| formula | space group | system | method | remark | result | expt. |
|---|---|---|---|---|---|---|
| GeSe | R3̄m | +3.6% shear strain between [1-100] and [11-20] | r2SCAN+rVV10 | - | energy relative to the unstrained cell 4.231 meV/atom; shear stress 1.587 GPa | - |
| MoMgZn2 | P4/mmm | on the lattice of MoAgZn2 | mBEEF | - | density of states within about 0.2 eV of the Fermi level 0.457 states/eV per atom; mean Fermi velocity 5.650 10⁵ m/s | - |
| SrZnAgSn₂ intermetallic | I4̄m2 | - | r2SCAN+D3(BJ) | - | density of states within about 0.2 eV of the Fermi level 0.218 states/eV per atom | - |
| OsHCl6 | C2/m | at 2 GPa | r2SCAN+rVV10 | - | magnetic moment 0.00 μB per atom | - |
| BaCd₅ intermetallic | P6/mmm | on the lattice of BaAg5 | OFR2 | doubtful | density of states within about 0.2 eV of the Fermi level 0.357 states/eV per atom | - |
| Ti4C2SSe | P-6m2 | - | DFT (PBEsol) | - | phonon-limited resistivity at 300 K 16.9 μΩ cm | - |
| MgScAu2 | P63/mmc | - | DFT (PBEsol) | - | density of states within about 0.2 eV of the Fermi level 0.651 states/eV per atom; shear modulus (Hill average) 37.25 GPa; Young's modulus (Hill average) 100.1 GPa; elastic constant C11 163.6 GPa; elastic constant C12 74.58 GPa; elastic constant C13 69.05 GPa | - |
| IBr | P2₁/c | - | HSE06+D3(BJ) | doubtful: it relaxed to a cell whose proportions differ from the given one's by over 8% | formation energy -0.44 eV per atom | IBr (Cmc21): formation enthalpy = -2.5 kcal/mol, or -0.0542 eV/atom (from solid iodine and liquid bromine, calorimetry) |
| SrO2 | C2/c | -1.5% biaxial strain in the (001) plane | AM05 | - | calculated smallest direct gap 3.149 eV | - |
| Nb2O2IBr3 | P1 | +3% uniaxial strain along [010] | CHGNet 0.3.0+D3(BJ) (machine-learned potential) | doubtful: it relaxed to a cell whose proportions differ from the given one's by over 8%; without LO-TO splitting | highest zone-center phonon 444 cm⁻¹ | - |
| V₂Cr₃ intermetallic | I4/mmm | -0.5% biaxial strain in the (110) plane | HSE06 hybrid DFT | - | calculated band gap 0.00 eV | - |
| MoPt2-type VPt₂ | Immm | -0.75% biaxial strain in the (010) plane | HSEsol | - | calculated band gap 0.00 eV | - |
| hafnium zirconium nitride (Hf₂ZrN) | Cmmm | -1.2% uniaxial strain along [010] | r2SCAN+rVV10 | - | calculated band gap 0.00 eV | - |
| tungsten phosphide (W₂P₃) | P6₃/mmc | - | rVV10 | - | volume 16.8 Å³ per atom | - |
| MoIr₂Al intermetallic | P4/mmm | - | DFT (PBEsol) | - | volume 14.0 Å³ per atom | - |
| YScInN3 | P2/m | - | r2SCAN meta-GGA | - | hole mass (harmonic mean over directions) 0.438 m_e | - |
| zirconium titanium nitride (Zr₂TiN) | Immm | - | DFT (PBEsol) | without LO-TO splitting | highest zone-center phonon 643 cm⁻¹ | - |
| TiNi3Pt | Cm | - | DFT (PBEsol) | - | longitudinal speed of sound in a polycrystal 5.381 km/s; transverse speed of sound in a polycrystal 2.628 km/s; elastic Debye temperature 381.9 K | - |
| La₃SbBi₂ | P3̄m1 | - | MACE-MPA-0 (machine-learned potential) | - | lowest optical phonon at the zone centre (negative if imaginary) 59.13 cm⁻¹ | - |
| TaMoNiAl | F-43m | - | DFT (PBEsol) | - | bulk modulus 199 GPa | - |
| Cs₂VOF₅ | I4mm | - | DFT (PBEsol) | - | bulk modulus 17 GPa | - |
| KAg₂PSe₄ | I4̄2m | - | DFT (PBEsol) | - | formation energy -0.35 eV per atom | - |
| SrMgYWO₆ | Cm | - | TM | - | calculated band gap 0.00 eV | - |
| rock-salt PbSe | Fm3̄m | - | HSE06 hybrid DFT | without LO-TO splitting | highest zone-center phonon 28 cm⁻¹ | zone-centre TO phonon = 44 cm⁻¹ (300 K) |
| LiNbO3-type LiTaO₃ | - | -3% uniaxial strain along [0001] | DFT (PBEsol) | - | volume 10.4 Å³ per atom | unstrained LiTaO3 (R3c): volume = 10.57 Å³/atom (293 K, diffraction) |
| BaIr intermetallic | R3̄m | - | DFT (PBEsol) | - | density of states within about 0.2 eV of the Fermi level 1.398 states/eV per atom; mean Fermi velocity 2.557 10⁵ m/s; Drude plasma energy (mean over directions) 2.857 eV; Drude plasma energy (in the basal plane) 3.291 eV; resistivity times mean free path, ρλ (mean over directions) 17.43 10⁻¹⁶ Ω m²; resistivity times mean free path, ρλ (in the basal plane) 12.61 10⁻¹⁶ Ω m² | - |
| strontium magnesium germanide (SrMg₃Ge₂) | Pn3̄m | - | WC | doubtful: the gap is so narrow that the bands may be crossed or inverted | calculated band gap 0.08 eV | - |
| Zr₃CN | R32 | - | DFT (PBEsol) | - | lowest optical phonon at the zone centre (negative if imaginary) 136.1 cm⁻¹; resistivity from phonons at 300 K (in the basal plane) 96.45 μΩ cm; resistivity from phonons at 300 K (along c) 71.74 μΩ cm; electron-phonon coupling constant λ 0.767; electrons' mean free path at 300 K 1.912 nm | - |
| BaInSiH | P3m1 | - | DFT (PBEsol) | - | volume 22.3 Å³ per atom | - |
| SrCa₂LaNi intermetallic | P4/mmm | - | r2SCAN+rVV10 | - | formation energy -0.05 eV per atom | - |
| V₃CN₂ | Amm2 | on the lattice of Ta3CN2 | HSE06 hybrid DFT | - | density of states within about 0.2 eV of the Fermi level 0.214 states/eV per atom | - |
| Al3NP2 | Imm2 | - | r2SCAN meta-GGA | - | hole mass (harmonic mean over directions) 0.496 m_e | - |